Computed values

formula  symmetry  system  method  result  experimental value
tetragonal Li2CoF6  P42/mnm  -  r²SCAN  largest atomic moment 0.80 μB; magnetisation 0.00 T; lead of parallel spins over the best other order -2 meV per magnetic atom  -
NaNbO3  Im-3  -  r²SCAN  formation energy -2.73 eV per atom  NaNbO3 (Pbcm): formation enthalpy = -1315.9 kJ/mol (298 K)
monoclinic LuTaO4  P21  -  r²SCAN  formation energy -3.46 eV per atom  -
orthorhombic U3Fe2Si7  Cmmm  -  GGA-PBE  magnetic moment 0.00 μB per atom  -
hexagonal LaNi4Zn  P-6m2  -  r²SCAN  density 8.36 g/cm³; cohesive energy 4.29 eV/atom; states at Fermi level 0.67 per eV per atom  -
tetragonal LaMnFeP2  I-4m2  -  r²SCAN  largest atomic moment 3.09 μB; magnetisation 0.00 T; size of the spin polarisation at Fermi level 0.0 %  -
orthorhombic BaMgF4  Cmcm  -  HSE  calculated band gap 9.41 eV  BaMgF4 (Cmc21): optical gap = 9.5 eV (absorption onset from transmission and excitation spectra)
monoclinic ClF  Cm  -  r2SCAN+rVV10  density 2.18 g/cm³; energy above competing phases 217 meV/atom; cohesive energy 1.44 eV/atom  -
SiClF3  P21  -  vdW-DF2  formation energy -2.77 eV per atom  -
cubic Cs2PbF6  Fm-3m  -  HSEsol  magnetic moment 0.00 μB per atom  -
Ba2CePtO6  Fm-3m  -  GGA-PBE  formation energy -2.39 eV per atom  -
tetragonal Ag2InTaS4  I-42m  -  r2SCAN+rVV10  magnetic moment 0.00 μB per atom  -
orthorhombic Cs2Pt3S4  Fmmm  -  G0W0 with spin-orbit coupling  calculated band gap 2.77 eV  -
monoclinic Na2CuF4  P21/c  -  a test of r2SCAN's magnetic order (no splitting calculated)  mean altermagnetic splitting in HSE06 0.000 eV  -
monoclinic NaAg4Mn2Cl12  P2/m  -  r2SCAN+U+rVV10  volume 24.0 Å³ per atom  -
cubic Co3As2O6  I-43m  gap: HSE06, wavelength: 589, thickness: 500  an independent-particle absorption spectrum (r2SCAN+U, shifted to HSE06's gap)  Abbe number 24.1  -
orthorhombic Cr2MoAsO8  Immm  -  r²SCAN  calculated least direct gap 1.18 eV  -
Ba3SnI2  C2/m  -  r2SCAN+rVV10  formation energy -1.45 eV per atom  -
rhombohedral W3MoS4I4  R3m  -  r²SCAN  density 7.47 g/cm³; energy above competing phases 70 meV/atom; cohesive energy 4.43 eV/atom  -
CuFeF4  P21/c  -  r2SCAN+U  calculated band gap 0.57 eV  -
tetragonal NaSbSe2  P4122  -  r2SCAN+rVV10  formation energy -0.75 eV per atom  -
monoclinic LiCu3O4  C2/m  -  r2SCAN+rVV10  shear modulus 44 GPa; Young's modulus 116 GPa  -
O3-type NaCrS2  R-3m  -  GGA-PBE  formation energy -0.96 eV per atom  -
cubic Li2MgSn  F-43m  -  the RPA on formation and cohesion (on PBEsol's orbitals)  cohesive energy by the RPA 2.26 eV per atom  -